DFT results

GaAl2PSb2 in P3m1 / r²SCAN / a-axis length 4.207 Å / cell length c 10.31 Å
monoclinic Pb₄SnS₅ (110) in C2/m, monoclinic, 7.8 Å film / LDA (remark: doubtful: it includes the strain energy of another functional's geometry) / surface energy σ 0.51 J/m2
tetragonal MgV₂Ir₃ (101) in P4/mmm, tetragonal, 8.2 Å film / r²SCAN / surface energy σ 2.51 J/m2
WMoRuNi in Pmmm, neutral Ni-on-W antisite, 32-atom cell / r²SCAN / average outward relaxation of the first-neighbor shell around the defect -0.031 Å / maximum host-atom displacement 0.045 Å
rhombohedral double perovskite Ba₂BiTaO₆, Lu atom occupying a Ta lattice site, 1 in 4 / HSE / computed largest eigenvalue gap in the neighborhood of the Fermi level 2.673 eV / computed HOMO-LUMO gap 0.000 eV; vs experiment: Ba2BiTaO6 (R-3): band gap 3.2 eV (film, 40 nm, optical absorption)
monoclinic TiMnO₄ in P2₁/c, monoclinic, P atom occupying an O lattice site (next to 1 Mn and 2 Ti), 1 in 24 / r²SCAN / total magnetic moment per cell 1 Bohr magnetons / largest on-site spin moment 3.367 Bohr magnetons
monoclinic ZrMoSe₄ in Cm, monoclinic / r²SCAN (remark: doubtful: it includes the strain energy of another functional's geometry) / formation enthalpy -1.01 eV/atom
tetragonal Sr₂Pt₄Zn₃Al in P-4m2, tetragonal, neutral Zn on the Pt site (site 1 of 3), 40-atom cell, from the pure elements / r2SCAN+SOC (remark: doubtful: it includes the strain energy of another functional's geometry) / formation energy E_f 1.27 eV
tetragonal Mg₃Ge₂ in P4₃2₁2, tetragonal / r²SCAN / a-axis length 5.307 Å / cell length c 13.95 Å / density 3.690 g/cm3 / mean NN distance 2.706 Å / minimum interatomic distance 2.604 Å
monoclinic Pt₂NiCu₃ (100) in C2/m, monoclinic, 7.8 Å film / HSE12s / computed E_g 0.00 eV
rhombohedral Ba₂Mg₁₇ in R-3m, rhombohedral, Sr atom occupying a Ba lattice site, 1 in 4 / r²SCAN / substitution energy 0.18 eV
orthorhombic Sc₃Se in Pnma, orthorhombic, In atom occupying a Sc lattice site (14-fold site), 1 in 24 / GGA-PBEsol / substitution energy -0.05 eV
hexagonal Ti₂TaCu₆ in P6/mmm, hexagonal / GGA-PBEsol / formation enthalpy -0.09 eV/atom
CaZnIn₄, thin film exposing the (110) face, about 13 Å thick (on the ordered crystal's own axes), with Li for the outermost Ca / GGA-PBEsol / mean NN distance 2.857 Å / thickness between the outermost atoms 12.25 Å / nearest-neighbour distance from a substitution site to the rest of the slab 2.890 Å
orthorhombic Ag₂CdGeSe₃Te in Amm2, orthorhombic / GGA-PBEsol / DOS within ~0.4 eV of E_F 0.302 states/eV per atom
Zn3V2O8 in R-3m / r2SCAN+D3(BJ)-ATM / electron band mass 3.58 m_e
cubic PtBiAs in P2₁3, cubic / r²SCAN / formation enthalpy -0.38 eV/atom
cubic Cs₂LiCoC₆N₆ in Fm-3m, cubic, neutral C self-interstitial, 32-atom cell / revTPSS / total magnetic moment per cell 2 Bohr magnetons / largest on-site spin moment 0.916 Bohr magnetons
trigonal Sr₂CaO₃ (10-10) in P-3m1, trigonal, 9.2 Å film / HSE / computed E_g 1.97 eV
monoclinic Hg₃Zn₂Se₅ in Cm, monoclinic, Ag atom occupying a Hg lattice site (site 2 of 3), 1 in 9 / r2SCAN+D3(BJ)-ATM / substitution energy 0.60 eV
Rh8Al7Sb in I4/mmm, close pair / r²SCAN (remark: doubtful) / binding energy E_b of the defect pair (negative for attraction) -0.329 eV
trigonal Hf₂Zr₂NbS₁₀ in P3m1, trigonal / rVV10 / DOS within ~0.4 eV of E_F 0.236 states/eV per atom
TaNi3 in Pm-3n, Nb substituting for Ta, 1 in 8 / r²SCAN / DOS within ~0.4 eV of E_F 0.843 states/eV per atom
tetragonal ZrPdIn₂ in P4/mmm, tetragonal, neutral In self-interstitial, 32-atom cell, from the pure elements / rev-vdW-DF2 (remark: doubtful: it includes the strain energy of another functional's geometry) / formation energy E_f 4.47 eV